| crystal | space group | experiment | functional | result |
|---|---|---|---|---|
| cubic U2N3 | Ia-3 | volume 15.31 Å³/atom (diffraction) | DFT (r2SCAN) | volume 15.4 Å³/atom |
| trigonal AgAsTeO6 | P-31c | - | r2SCAN shifted to the HSE06 gap | refractive index at long wavelengths 1.95; electronic permittivity 3.80; refractive index at 589 nm 2.01; birefringence at long wavelengths 0.059; birefringence at 589 nm 0.066; onset of direct absorption at 1 per μm 2.77 eV |
| orthorhombic Y2In3Ge | Pmm2 | - | DFT (r2SCAN) | interband ε2 (3 eV) 15; interband ε2 (5 eV) 6.6 |
| monoclinic SrNiSi | P21/c | - | DFT (r2SCAN) | mean Bader charge (Sr) 1.35 e; mean Bader charge (Ni) -0.89 e; mean Bader charge (Si) -0.46 e |
| tetragonal Y2Ir3CuP4 | P-4m2 | - | DFT (r2SCAN) | colour CIELAB (L*) 67; colour CIELAB (a*) 5; colour CIELAB (b*) -2; colour CIELAB (C*) 5 |
| BaZnSn2S6 | C2/c | - | r2SCAN+rVV10 | energy of formation -0.95 eV/atom |
| cubic ErPtSb | F-43m | - | DFT (r2SCAN) | shear modulus 55.9 GPa; Young's modulus 144 GPa; Poisson ratio 0.29; density 11.5 g/cm³; hydrostatic bulk modulus 113 GPa; universal anisotropy index 0.01 |
| Sc11Ir4In9 | Cmmm | - | DFT (r2SCAN) | electrons per atom (filled shells, Sc 3d) 1.8; band centre from the Fermi level (filled shells, Sc 3d) -1.92 eV; electrons per atom (filled shells, Ir 5d) 8.1; band centre from the Fermi level (filled shells, Ir 5d) -2.70 eV; electrons per atom (filled shells, In 5s) 1.2; band centre from the Fermi level (filled shells, In 5s) -5.98 eV |
| monoclinic Zr5MoN6 | C2/m | - | DFT (r2SCAN) | energy of formation -1.66 eV/atom |
| La2Pd5Ge2 | P4/mmm | - | DFT (r2SCAN) | nearest neighbours (Pd–Ge) 2.50 Å; nearest neighbours (La–Pd) 2.98 Å; nearest neighbours (Pd–Pd) 2.98 Å |
| BaHgS2 | Pmc21 | - | r2SCAN+rVV10 | gap slope with pressure 0.1 meV/GPa; calculated gap slope with log volume 0.00 eV; calculated least direct gap slope with log volume 0.04 eV; hydrostatic bulk modulus 42.3 GPa |
| orthorhombic La6Ir4Ag | Cmcm | - | DFT (r2SCAN) | states at Fermi level with spin-orbit coupling 0.55 per eV per atom |
| monoclinic MnP5O15 | P21/m | - | r2SCAN+U+rVV10 shifted to the HSE06 gap | refractive index at 589 nm (along b) 1.74; refractive index at 589 nm (at 32° from c) 1.83; refractive index at 589 nm (at 19° from a) 1.89 |
| monoclinic SiCl4 | P21/c | - | hybrid DFT (HSE06) | calculated least direct gap 7.17 eV; calculated band gap with spin-orbit coupling 7.08 eV |
| La2Pt4AlSi3 | P-4m2 | - | DFT (r2SCAN) | states at the Fermi level per eV per atom of its element (La 5d) 0.72; states at the Fermi level per eV per atom of its element (La 4f) 0.074; states at the Fermi level per eV per atom of its element (Pt 5d) 0.30; states at the Fermi level per eV per atom of its element (Al 3p) 0.49; states at the Fermi level per eV per atom of its element (Si 3p) 0.38 |
| tetragonal Ba4AuO | I41/a | - | DFT (r2SCAN) | electrons per atom (filled shells, Ba 5p) 5.9; band centre from the Fermi level (filled shells, Ba 5p) -14.49 eV; electrons per atom (filled shells, Au 5d) 9.9; band centre from the Fermi level (filled shells, Au 5d) -4.43 eV; electrons per atom (filled shells, O 2p) 5.3; band centre from the Fermi level (filled shells, O 2p) -4.00 eV |
| monoclinic Ba6Sb2AsS | P21/c | - | r2SCAN+rVV10 | volume 41.8 Å³/atom |
| Ti2VAu | P4/mmm | - | DFT (r2SCAN) | energy of formation -0.28 eV/atom |
| ZnV3O8 | Iba2 | - | r2SCAN+U | mean Bader charge (Zn) 1.46 e; mean Bader charge (V) 2.28 e; mean Bader charge (O) -1.04 e |
| rhombohedral SrPb2US6 | R3 | - | r2SCAN+rVV10 shifted to the HSE06 gap | calculated onset above band gap 0.11 eV; onset of direct absorption at 10 per μm 2.58 eV; direct absorption at 589 nm 0.00 per μm; efficiency of an ideal solar cell 0.5 μm thick by direct absorption 16.8 % |
| Cs4TlNp3O12 | I4/mmm | - | r2SCAN+U | energy above hull 47 meV/atom; density 7.53 g/cm³ |
| monoclinic La6P3Se2S | C2/m | - | r2SCAN+rVV10 | energy of formation -2.15 eV/atom |
| Nb3Mo13 | Pm-3m | - | DFT (r2SCAN) | energy of formation -0.07 eV/atom |
| triclinic C8H8N2O2S4Zn | P-1 | - | r2SCAN+rVV10 | elastic constant (C44) 6.4 GPa; elastic constant (C55) 7.6 GPa; elastic constant (C66) 2.6 GPa; elastic constant (C14) 1.6 GPa; elastic constant (C15) 0.4 GPa; elastic constant (C16) 0.0 GPa |